First-principles data

Crystal & Symmetry & Case & experimental value & Theory & Remark & Result \\
\hline
monoclinic Hg$_5$S$_3$Se$_2$ & Cm & under uniaxial strain of +2.4% in the [010] direction & - & vdW-DF-C09 & - & calculated energy gap 0.00 eV \\
rhombohedral SbInF$_6$ & R$\bar{3}$ & biaxially strained by -2.25% in the (0001) plane & - & sX-LDA & - & calculated min. direct gap 4.686 eV \\
monoclinic Cs$_2$RbTl$_3$I$_6$ (cesium rubidium thallium iodide) & C2/m & - & - & HSE06 & - & E$_f$ -1.26 eV atom⁻¹ \\
Hf5Ga3 & P63/mcm & on the lattice of Y5Ga3 & - & PBEsol & - & density of electronic states g(E) within roughly 0.4 eV on either side of the Fermi level 0.897 states/eV per atom \\
trigonal ScZrTaO$_6$ (scandium zirconium tantalum oxide) & P$\bar{3}$1c & lattice fixed to that of ScTiTaO$_6$ & - & HSE06 & - & calculated energy gap 5.13 eV \\
Ti5Ir & C2/m & - & - & r2SCAN & - & K$_0$ 142 GPa \\
tetragonal Zr$_2$N$_2$O & I4/mmm & biaxially strained by +2% in the (100) plane & - & evGW0@r2SCAN & - & calculated energy gap 3.12 eV \\
tetragonal AgIn$_3$Sb$_2$Te$_2$ & P$\bar{4}$m2 & - & - & r2SCAN & - & elastic stiffness c44 23.00 GPa; Poisson's ratio (Hill) 0.323; longitudinal acoustic velocity (polycrystalline average) 3.441 km s⁻¹; polycrystalline shear wave velocity 1.761 km s⁻¹; Debye temperature from elastic wave velocities 180.1 K \\
trigonal Si$_6$C$_5$Sn & P3m1 & pressurized to 0.5 GPa & - & r2SCAN+rVV10 & - & lattice parameter a 2.934 Å; length of lattice vector c 20.31 Å; crystal density 3.809 g cm⁻³; mean distance to the closest neighbouring atom 1.915 Å; shortest Sn–X distance (X in the first shell) 2.696 Å; maximum distance from Sn to its first-shell neighbors 2.934 Å \\
MgSiO3 post-perovskite & Cmcm & -3% biaxial strain in the (001) plane & - & PBEsol & - & median optical transition energy 13.47 eV; energy difference ΔE with respect to the unstrained lattice 26.09 meV/atom; average in-plane stress (tensile positive) -17.53 GPa \\
VHg5Ag2 & I4/mmm & - & - & PBEsol & - & magnetic moment per atom 0.36 μB/atom \\
In7GaSe4S4 & P3m1 & -1.5% uniaxial strain along [0001] & - & PET-OMat-S+D3(BJ) (machine-learned potential) & - & energy difference ΔE with respect to the unstrained lattice 0.724 meV/atom; tension-positive uniaxial stress -0.597 GPa \\
trigonal HfWS$_2$Te$_2$ & P3m1 & - & - & vdW-DF & doubtful: it includes the strain energy of another functional's geometry & E$_f$ -0.66 eV atom⁻¹ \\
tetragonal ZrNbSi$_2$Bi$_2$ & P4mm & under uniaxial strain of +1.2% in the [001] direction & - & PBEsol & doubtful & density of electronic states g(E) within roughly 0.2 eV on either side of the Fermi level 0.290 states/eV per atom \\
HfMnCoPt & Pmmm & +1% biaxial strain in the (001) plane & - & r2SCAN-L & - & calculated energy gap 0.00 eV \\
trigonal Ge$_2$Sn$_4$Se$_5$Te & P3m1 & - & - & PET-OMAD-S (machine-learned potential) & - & E$_f$ -0.34 eV atom⁻¹ \\
tetragonal V$_5$Te$_2$ (vanadium telluride) & I4/mmm & lattice fixed to that of Ta$_5$Te$_2$ & - & r2SCAN+D3(BJ) & - & mean distance to the closest neighbouring atom 2.585 Å; average distance from the V site to its first coordination shell 2.937 Å \\
tetragonal MgGeTe$_2$ & P4/mmm & - & - & PBEsol & - & average volume per atom 25.7 Å^3/atom \\
Cu2MoBr6 & R-3 & - & - & r2SCAN+rVV10 & - & E$_f$ -0.73 eV atom⁻¹ \\
orthorhombic Mo-Ru-Ag-Al compound Mo$_3$Ru$_3$AgAl & Pmm2 & - & - & PBEsol & - & average volume per atom 14.7 Å^3/atom \\
hexagonal close-packed lanthanum & - & - & La (dhcp, P63/mmc): bulk modulus 24.3 GPa & r2SCAN & - & K$_0$ 25 GPa \\
monoclinic PbSeS & P2/m & - & - & r2SCAN & - & calculated energy gap 0.51 eV \\
hexagonal Ni-Ru compound NiRu$_7$ & P$\bar{6}$m2 & biaxially strained by -0.5% in the (10$\bar{1}$0) plane & - & PBEsol & - & reflectance (589 nm) 70.58 %; 589 nm refractive index 4.867; extinction coefficient k at 589 nm 5.636; 193 nm refractive index 0.748; extinction coefficient k at 193 nm 2.676 \\
tetragonal Fe$_8$GaN$_4$ (iron gallium nitride) & I4/m & - & - & PBEsol & - & E$_f$ -0.15 eV atom⁻¹ \\
hexagonal manganese arsenide (MnAs) & P6$_3$/mmc & - & density 6.18 g/cm³, a = 3.722, c = 5.702 Å (NiAs type, 298 K) & PBEsol & - & crystal density 7.294 g cm⁻³; mean distance to the closest neighbouring atom 2.458 Å; lattice parameter a 3.573 Å; length of lattice vector c 5.349 Å; mean distance between the manganese site and the 8 closest atoms 2.512 Å \\
C18H14N2O2S2 & P21/c & - & a = 3.983, b = 10.6, c = 18.559 Å (single crystal, 296.2 K, single-crystal X-ray diffraction, on the paper's own axes) & r2SCAN+D3(BJ) & - & b-axis lattice constant 10.38 Å; length of lattice vector c 18.47 Å; crystal density 1.591 g cm⁻³; mean distance to the closest neighbouring atom 1.201 Å; β (conventional cell) 91.98 deg \\
tetragonal Fe$_2$Co$_2$Al$_3$Si (iron cobalt aluminum silicide) & P4/mmm & P4/mmm-ordered, unlike-pair fraction 17% & - & PBEsol & - & lattice parameter a 2.814 Å; length of lattice vector c 22.48 Å; crystal density 6.317 g cm⁻³; mean distance to the closest neighbouring atom 2.404 Å \\
monoclinic BaTa$_2$S$_6$ (barium tantalum sulfide) & C2/m & - & - & PET-OMat-S (machine-learned potential) & - & K$_0$ 43 GPa \\
tetragonal Ba-Cd-Au compound Ba$_6$CdAu & I4/mmm & - & - & r2SCAN+rVV10 & - & average volume per atom 47.9 Å^3/atom \\
VFeCoAg & Pmmm & - & - & r2SCAN & doubtful: it relaxed to a cell whose proportions differ from the given one's by over 8% & density of electronic states g(E) within roughly 0.2 eV on either side of the Fermi level 0.645 states/eV per atom; Fermi velocity averaged over the Fermi surface 3.606 10⁵ m/s; spin polarisation near the Fermi level -13.16 %; Voigt–Reuss–Hill shear modulus 59.01 GPa; Young's modulus E in the Hill approximation 150.8 GPa; largest local spin magnetic moment μ$_{spin}$ 2.824 Bohr magnetons \\
Nb6Cr2Sn & Imm2 & +3% biaxial strain in the (001) plane, other dimensions held & - & LDA & - & calculated energy gap 0.00 eV \\
CsAuSe2 & P4/mbm & at 2 GPa & - & PBEsol & - & average volume per atom 29.1 Å^3/atom \\